At the DFT-LDA level, tungsten digermanide (space group I4/mmm) (remark: without LO-TO splitting) shows a highest phonon wavenumber at q = 0 (without LO–TO splitting) of 272 cm-1.
According to MACE-MPA-0 (machine-learned potential), ZnHgCd2S4 (space group P3m1) has a wavenumber of the lowest-lying optical phonon at the Brillouin zone centre (negative if imaginary) of 25.42 cm-1.
At the HSE level, Tl2CaGeSe4 (space group I-42m) shows a calculated energy gap of 1.40 eV.
At the MACE-MPA-0 (machine-learned potential) level, InZn3LaSr (space group P3m1) shows a B0 of 36 GPa.
At the GGA-PBEsol level, SrFI (space group P4/nmm) shows a mean atomic volume of 26.2 Å3/atom.
According to PET-OMat-S+D3(BJ) (machine-learned potential), CsRb2KS2 (space group P-4m2) (+3.6% uniaxial strain along [100]) has a ΔE vs. the undeformed cell of 2.674 meV atom⁻¹ and a tension-positive uniaxial stress of 0.615 GPa.
At the HSE level, RbAlSi (space group P-6m2) shows a calculated energy gap of 0.85 eV.
According to r2SCAN+D3(BJ), C2F6O3 (space group P-1) has a wavenumber of the lowest-lying optical phonon at the Brillouin zone centre (negative if imaginary) of 30.66 cm-1.
According to r²SCAN, Sn3Ti2C5 (space group R3m) has a wavenumber of the lowest-lying optical phonon at the Brillouin zone centre (negative if imaginary) of 69.33 cm-1, a direction-averaged lattice contribution to the thermal conductivity at 300 K of 62.78 W/(m K), an in-plane (⊥ c) lattice thermal conductivity at 300 K of 81.75 W/(m K) and an average lattice thermal conductivity of the isotopically pure crystal at 300 K of 80.80 W/(m K).
At the r2SCAN+D3(BJ) level, chalcopyrite silver aluminum telluride ((110) in-plane biaxial strain of -1.6%) shows a calculated lowest direct band-gap energy E_dir of 1.831 eV. In the lab, unstrained AgAlTe2 (I-42d) shows a band gap of 2.35 eV.
According to GGA-PBEsol, Ca2SrSSe2 (space group Immm) ((001) in-plane biaxial strain of -3.6%) (remark: without LO-TO splitting) has a highest phonon wavenumber at q = 0 (without LO–TO splitting) of 274 cm-1.
According to PET-OMAD-S (machine-learned potential), GaIn4P3Sb2 (space group R3m) (biaxially strained by +1.6% in the (11-20) plane, cell otherwise fixed) has a wavenumber of the lowest-lying optical phonon at the Brillouin zone centre (negative if imaginary) of 21.65 cm-1.
At the GGA-PBEsol level, LaY3 (space group P-6m2) shows a mean atomic volume of 32.2 Å3/atom.
According to SOGGA, SnScZn2 (space group P4/mmm) has a heat of formation of -0.44 eV atom⁻¹.
At the GGA-PBEsol level, HfZrTa2Si2 (space group I4mm) (remark: without LO-TO splitting) shows a highest phonon wavenumber at q = 0 (without LO–TO splitting) of 364 cm-1.
At the HSEsol+SOC level, RuNbZrC (space group P6_3mc) shows a calculated energy gap of 0.00 eV.